Calculations on Cd2MgSe3 (space group C2/m) with r2SCAN meta-GGA yield a mean atomic volume of 22 Å^3/atom.
Calculations on a neutral Pt vacancy defect (Vac_{Pt}) (next to 4 Cu and 4 Pt) in Cu5Pt5Ba2 (space group Pmmm) (24-atom cell) with r2SCAN meta-GGA yield a mean density of states in a window of roughly ±0.4 eV centred on E_F of 0.341 states/eV per atom.
With TASK, we obtain for the (11-20) surface of Mg2SeTe (space group R3m) (15.3 Å film) an IP of 6.1 eV.
Calculations on the (100) surface of LaRhNiGa2 (space group P4/nmm) (6.4 Å film) with HSE06 hybrid DFT (remark: doubtful: it includes the strain energy of another functional's geometry) yield a surface formation energy of 1.4 J/m2.
With r2SCAN meta-GGA, we obtain for a neutral Cu vacancy defect (Vac_{Cu}) in Al2CuMo (space group P4/mmm) (32-atom cell) a mean density of states in a window of roughly ±0.4 eV centred on E_F of 0.380 states/eV per atom, a near-E_F spin polarization of 26.50 % and a maximum local spin moment of 0.592 μB.
Calculations on the (110) surface of gallium orthotantalate (GaTaO4) (space group Pnc2) (8.5 Å film) with OFR2 yield a calculated VBM–CBM gap of 3.4 eV. In the lab, bulk GaTaO4 (P2/c) shows a band gap of 4.61 eV (powder, diffuse reflectance).
With WC, we obtain for a TiHfTe4(110) slab (space group Imma) (11.0 Å film) a calculated VBM–CBM gap of 0.0 eV.
Calculations on Ru2MoTi3 (space group P4/mmm) with PET-OMat-S (machine-learned potential) yield a modulus of rigidity (Hill average) of 73.03 GPa, a Hill-averaged Young's modulus of 194.8 GPa, an elastic stiffness constant C11 of 326.5 GPa, an elastic stiffness constant C12 of 141.6 GPa, an elastic stiffness constant C13 of 125.9 GPa and an elastic stiffness constant C33 of 319.8 GPa.
Calculations on N incorporated on the C sublattice (N_{C}) (site 2 of 2) in GaHf4C3 (space group P63/mmc) (1 in 18) with DFT (PBEsol) yield a mean density of states in a window of roughly ±0.4 eV centred on E_F of 0.206 states/eV per atom.
Calculations on Se incorporated on the S sublattice (Se_{S}) (site 2 of 6) in AgP2BiS6 (space group P-1) (1 in 24) with DFT (PBEsol) yield a substitutional energy of 0.2 eV.
Calculations on a Ti2BN(100) slab (space group Cmcm) (4.7 Å film) with DFT (PBEsol) yield a mean density of states in a window of roughly ±0.2 eV centred on E_F of 0.726 states/eV per atom.
With rev-vdW-DF2, we obtain for Pt2SSe2Te (space group P21) an average electron effective mass of 0.61 m_e.